DFT results

1. intermetallic TiNb2Ru3 (P4/mmm): LAK average volume per atom 16 Å^3/atom
2. dimagnesium tricarbide (C2/m), +3% (100) biaxial strain: GGA-PBEsol average volume per atom 11 Å^3/atom
3. intermetallic HfVW2 (Cmmm): DFT-LDA average volume per atom 16 Å^3/atom
4. lead ruthenium oxide PbRu2O6 (P-31m): HSE06 hybrid DFT average volume per atom 13 Å^3/atom
5. ScInAl2O6 (P-3m1), at 12 GPa: MACE-MPA-0 (machine-learned potential) average volume per atom 10 Å^3/atom
6. intermetallic WMo2 (P-1), -1.5% (010) biaxial strain: EAM (force field) average volume per atom 16 Å^3/atom
7. BiFePbSrO6 (F-43m): HSE06 hybrid DFT (remark: not the ground state; doubtful) average volume per atom 13 Å^3/atom
8. Zn5OSe4 (I-4m2): HSE06 hybrid DFT average volume per atom 20 Å^3/atom
9. lanthanum palladium arsenide LaPdAs (I4_1md): SevenNet-l3i5 (machine-learned potential) average volume per atom 23 Å^3/atom
10. TiSiC2 (P3m1), P = 9 GPa: GGA-PBEsol average volume per atom 11 Å^3/atom
11. ordered In0.5Al0.5P0.5As0.5 (P3m1): DFT-LDA average volume per atom 23 Å^3/atom
12. titanium(IV) oxide-II (Pbcn), [010] axis strained uniaxially by +2.4%: r2SCAN meta-GGA average volume per atom 10 Å^3/atom [experiment: unstrained TiO2 (P42/mnm): volume = 10.41 Å³/atom (diffraction)]
13. Zr4RuCu (Cmmm), +1% biaxial strain in the (100) plane: MS0 average volume per atom 19 Å^3/atom
14. CsLi2BiBr6 (R-3): SevenNet-0 (machine-learned potential) average volume per atom 38 Å^3/atom
15. sodium gold oxide Na3AuO (Pm-3m): BEEF-vdW average volume per atom 20 Å^3/atom
16. In2GaZnAu4La2 (C222): AM05 average volume per atom 22 Å^3/atom
17. ordered In0.75Al0.25P (P-4m2): GGA-PBEsol average volume per atom 24 Å^3/atom
18. zirconium monogermanide (Cmcm): HSE06 hybrid DFT average volume per atom 19 Å^3/atom
19. intermetallic PtPd2 (P-3m1), +3% (0001) biaxial strain: SCAN average volume per atom 15 Å^3/atom
20. Al5As4Sb (R3m): GGA-PBEsol average volume per atom 24 Å^3/atom
21. strontium iron niobate (Fm-3m): PET-OMat-S (machine-learned potential) (remark: not the ground state) average volume per atom 13 Å^3/atom
22. palladium silicide Pd2Si3 (P6_3/mmc), [0001] axis strained uniaxially by -1.2%: DFT-LDA average volume per atom 15 Å^3/atom
23. CdIn2SnO6 (R3): DFT-LDA average volume per atom 13 Å^3/atom
24. potassium lithium fluoride KLi2F3 (Immm), -1.6% (010) biaxial strain: GGA-PBEsol average volume per atom 11 Å^3/atom
25. tetragonal manganese mononitride: MACE-MPA-0 (machine-learned potential) average volume per atom 9 Å^3/atom
26. radium yttrium molybdenum oxide Ra2YMoO6 (Fm-3m): r2SCAN meta-GGA average volume per atom 15 Å^3/atom
27. hexagonal yttrium(III) oxide (P-3m1): BEEF-vdW average volume per atom 14 Å^3/atom [experiment: Y2O3 (Ia-3): volume = 14.87 Å³/atom (diffraction)]
28. vanadium chromium sulfide VCr3S6 (R-3): r²SCAN+rVV10 (remark: not the ground state) average volume per atom 17 Å^3/atom
29. intermetallic CaSc2Rh3 (P4/mmm): HSE06 hybrid DFT average volume per atom 18 Å^3/atom
30. Ga3N2As (I-4m2): SG4 average volume per atom 14 Å^3/atom
31. SiGe2P4 (Fd-3m): HSE06 hybrid DFT average volume per atom 18 Å^3/atom
32. tungsten diboride (R-3m): GGA-PBEsol average volume per atom 9 Å^3/atom [experiment: WB2 (P6/mmm): volume = 8.03 Å³/atom (diffraction)]